DFT results

Compound, Symmetry, System, measured, Method, Remark, Cell volume per atom [Å³ per atom]
pyrochlore Ta₂Cd₂O₇, -, +1.5% (110) biaxial strain, unstrained Ta2Cd2O7 (Fd-3m): volume = 12.71 Å³/atom (diffraction), SevenNet-l3i5 (machine-learned potential), -, 13.5
PbAgCoFe, "F4̄3m, cubic", -, -, PET-OMat-S (machine-learned potential), -, 16.8
Al₂ScInO₆, "P2₁/c, monoclinic", -1% (001) biaxial strain, -, PET-MAD-S 1.6 (machine-learned potential), -, 10.7
Nb₂MgPbSr₂O₉, "P3̄m1, trigonal", pressurized to 15 GPa, -, PBE, -, 12.1
TlCsF₃, "Fm3̄m, cubic", +0.8% (110) biaxial strain, -, PBEsol, -, 21.3
InGaAl2N4, P3m1, -1% biaxial strain in the (0001) plane, -, PBE, -, 12.0
InC, Fm-3m, -, -, rSCAN, -, 13.6
ordered Sn₀.₅Ge₀.₂₅Si₀.₂₅, "P4̄m2, tetragonal", +0.5% (001) biaxial strain, -, PBE+D3, -, 28.6
InPO₃, "R3m, rhombohedral", -, -, rev-vdW-DF2, -, 11.9
FeCo, "P6̄m2, hexagonal", -, FeCo (Pm-3m): volume = 11.66 Å³/atom (diffraction), r2SCAN, -, 11.5
ordered InP₀.₅Sb₀.₅, "P4̄m2, tetragonal", -, -, PBE, -, 31.2
SnSi₄C, "P3m1, trigonal", -0.8% (0001) biaxial strain, -, r2SCAN, -, 18.5
SnPdCuAg, "F4̄3m, cubic", -, -, PET-OMat-S (machine-learned potential), -, 16.7
GaLiSe₂, "R3m, rhombohedral", "Pm-type order, 50% pairs of dissimilar atoms", GaLiSe2 (Pna21): volume = 22.98 Å³/atom (diffraction), PBEsol, -, 23.1
vacancy-ordered double perovskite PtCs₂Cl₆, -, -, volume = 29.41 Å³/atom (diffraction), r2SCAN, -, 30.7
ZnPd₃, "R3̄m, rhombohedral", -, -, LDA, -, 13.9
ZrSnSrBaO₆, "Pmmm, orthorhombic", -, -, SevenNet-0 (machine-learned potential), -, 14.7
double perovskite NbScBa₂O₆, -, -, -, PBEsol, -, 13.8
ZrAl₂PbO₆, "P4/mmm, tetragonal", -, -, MACE-MPA-0 (machine-learned potential), -, 10.6
ordered Ga₀.₅Al₀.₅N, "P3m1, trigonal", -, -, CHGNet 0.3.0 (machine-learned potential), -, 11.2
MoCrN₂, "P3̄m1, trigonal", +2.4% (0001) biaxial strain, -, PBE, doubtful, 9.5
MnKCO₃F, "P6̄m2, hexagonal", -, -, r2SCAN, not the ground state, 13.0
PtRuNi2Si4, Pm, -, -, revPBE, -, 13.7
Ag₃Cd₃AsP₂, "P6̄, hexagonal", -, -, PBEsol, -, 18.6
ordered Sb₂S₁.₅Se₁.₅, "P2₁/m, monoclinic", -0.5% (001) biaxial strain, -, r²SCAN+D3(BJ), -, 25.9
ScBiO₃, "R3m, rhombohedral", -, ScBiO3 (C2): volume = 13.73 Å³/atom (diffraction), MACE-MPA-0 (machine-learned potential), -, 15.3
AlGaNAs, "R3m, rhombohedral", -, -, r2SCAN, -, 16.6
CuNi₂Co, "P2/m, monoclinic", "ε_[010] = -2.4%, uniaxial", -, MACE-MPA-0 (machine-learned potential), -, 11.1
ordered PbSe₀.₅Te₀.₅, "Pm, monoclinic", -, -, PBE, -, 32.9
M'-TaYO₄, -, -2.25% (001) biaxial strain, unstrained TaYO4 (P2/c): volume = 12.25 Å³/atom (diffraction), MACE-MPA-0 (machine-learned potential), -, 12.4
GeSi₂O₆, "C222, orthorhombic", "ε_[001] = +2%, uniaxial", -, PBEsol, -, 14.7
ZrReS2Te2, P-6m2, -, -, PBE+D3(BJ), -, 22.1